Simulation summary

| Compound | Symmetry | observed | Method | Mean atomic volume [Å3/atom] |
|---|---|---|---|---|
| KReO4 | C2/m, no. 12 | KReO4 (I41): volume 16.84 Å³/atom (diffraction) | r2SCAN meta-GGA | 17 |
| HfTaZn4 | F-43m, no. 216 | - | r2SCAN meta-GGA | 15 |
| BaAcTl2 | P4/mmm, no. 123 | - | r2SCAN meta-GGA | 37 |
| Mg3NbON3 | Cm, no. 8 | - | r2SCAN+rVV10 | 10 |
| NaBiO2 | R-3m, no. 166 | NaBiO2 (C2/c): volume 15.60 Å³/atom (diffraction) | r2SCAN meta-GGA | 15 |
| AsOBr | C2, no. 5 | - | r2SCAN+D4 | 24 |
| Mg(IO3)2 | P3, no. 143 | - | r2SCAN+rVV10 | 14 |
| La4Th | I4/m | - | r2SCAN+rVV10 | 35 |
| Mg2Rh3Al2 | I4/mmm, no. 139 | - | r2SCAN meta-GGA | 15 |
| SrMg2N2 | P-3m1, no. 164 | - | r2SCAN+rVV10 | 14 |
| SrAgPb | P-6m2, no. 187 | - | r2SCAN meta-GGA | 29 |
| NiRhIr6 | Fm-3m | - | r2SCAN meta-GGA | 14 |
| Sr2RhHg | Fm-3m, no. 225 | - | GGA-PBEsol | 26 |
| ordered Rb0.5Na0.5I | R-3m, no. 166 | - | r2SCAN meta-GGA | 42 |
| double perovskite La2MgZrO6 | - | - | r2SCAN meta-GGA | 13 |
| NaSrIrH6 | F-43m | - | r2SCAN meta-GGA | 11 |